Computed values

Q: What does PBEsol give for Sr4Ga6O12S (I-43m) (remark: without LO-TO splitting)?
A: The highest optical phonon frequency at Γ is 770 cm⁻¹.

Q: What does SevenNet-0 (machine-learned potential) give for triclinic Al3 Au1 O6 (P-1) (at 4 GPa)?
A: The volume per atom is 10.2 Å³/atom.

Q: What does PBEsol give for tetragonal Cd1 Pd4 Sb3 Sr2 (P-4m2)?
A: The ΔH_f is -0.76 eV atom⁻¹.

Q: What does MS-PBEl give for tetragonal Cd1 La2 O2 Pd1 Sb2 (P-4m2) (keeping the La2PdZnSb2O2 lattice)?
A: The average DOS within approximately ±0.2 eV of the Fermi level is 0.281 states/eV per atom.

Task: estimate the PBEsol result for La4Au3Li (Pmm2) (on the lattice of La4Au3Zn).
Answer: calculated E_g 0.00 eV

In experiments on ZnTiO3 (R-3), the band gap is 3.1 eV.
Task: estimate the HSE06 result for ecandrewsite (ZnTiO3).
Answer: calculated E_g 4.75 eV

Q: What does HSE06 give for tetragonal Bi2 La1 Ni1 (P4/nmm)?
A: The calculated E_g is 0.00 eV.

Q: What does PET-OMAD-S (machine-learned potential) give for monoclinic Au3 Cu1 O8 Rb4 (Cm)?
A: The volume per atom is 21.0 Å³/atom.

Q: What does HSE06 give for Ge6SSe3Te2 (P3m1) (+2% biaxial strain in the (0001) plane) (remark: doubtful: the result may have an error that comes from the set-up or the analysis)?
A: The maximum first-shell Ge–neighbour separation r_max is 3.114 Å.

Q: What does LDA give for orthorhombic As2 C1 Si1 (Pmn21)?
A: The average DOS within approximately ±0.2 eV of the Fermi level is 0.094 states/eV per atom.

In experiments on Bi2S3 (Pnma), the electron mass is 0.76 m_e (polycrystal, 3.4e+19 carriers per cm³, 295 K).
Q: What does r2SCAN+rVV10 give for Bi2S3 (P31c)?
A: The conduction-band effective mass is 0.25 mₑ.

Task: estimate the r²SCAN result for rhombohedral Cu6 Sn1 (R-3m) (+0.75% equibiaxial strain in (10-10)).
Answer: unit-cell edge length a 4.137 Å, lattice parameter c 18.32 Å, density 9.099 g/cm3, mean nearest-neighbour distance 2.465 Å, smallest first-neighbour distance of tin 2.614 Å and maximum first-shell Sn–neighbour separation r_max 2.641 Å

Task: estimate the PBEsol result for rhombohedral Ca1 O8 S2 Sr1 (R-3).
Answer: K_0 57 GPa

Task: estimate the r²SCAN result for tetragonal Ba7 Bi3 N2 (I4/mmm).
Answer: volume per atom 36.3 Å³/atom

Task: estimate the LDA result for tetragonal Al8 Ni3 Rh3 Ru2 (P4/mmm) (P4/mmm configuration, 83% heteroatomic pairs) (remark: doubtful: it includes the strain energy of another functional's geometry).
Answer: ΔH_f -0.83 eV atom⁻¹

Task: estimate the PET-MAD-S 1.6+D3(BJ) (machine-learned potential) result for orthorhombic S1 Se1 Te2 Zn4 (Aem2).
Answer: volume per atom 24.1 Å³/atom

Q: What does GAM give for IrCu6 (R-3m)?
A: The average DOS within approximately ±0.2 eV of the Fermi level is 0.466 states/eV per atom.

Q: What does PBEsol give for orthorhombic C1 Fe1 Y2 (Immm) (-0.5% equibiaxial strain in (001))?
A: The volume per atom is 20.0 Å³/atom.

As measured, As1 Cu3 S4 (Pmn21) has a volume of 18.46 Å³/atom (diffraction).
Task: estimate the PET-OMAD-S (machine-learned potential) result for orthorhombic As1 Cu3 S4 (Pmc21).
Answer: volume per atom 17.8 Å³/atom

Task: estimate the r²SCAN result for Gd3Pd3AlGa2 (Amm2) (on the lattice of Gd3Ni3AlGa2).
Answer: net magnetic moment μ 2.46 μB per atom

Experiment gives unstrained Rh1 Sn2 (I4/mcm) a volume of 19.25 Å³/atom (diffraction).
Task: estimate the PET-MAD-S 1.6 (machine-learned potential) result for orthorhombic Rh1 Sn2 (Cmce) (-2% [100] uniaxial strain).
Answer: volume per atom 20.2 Å³/atom

Experimentally, unstrained PdSn (Pnma) has a volume of 18.74 Å³/atom (diffraction).
Q: What does r²SCAN give for orthorhombic PdSn (-0.8% [010] uniaxial strain)?
A: The volume per atom is 19.5 Å³/atom.

Q: What does HSE06 give for monoclinic As3 Bi1 Se6 (P21/m) (+0.75% equibiaxial strain in (001))?
A: The unit-cell edge length a is 11.82 Å, the b lattice parameter is 3.859 Å, the lattice parameter c is 12.49 Å, the density is 5.595 g/cm3, the mean nearest-neighbour distance is 2.518 Å and the smallest first-neighbour distance of bismuth is 2.753 Å.

Q: What does PBEsol give for tetragonal Pd5 Se1 Y1 (P4/mmm)?
A: The ΔH_f is -0.60 eV atom⁻¹.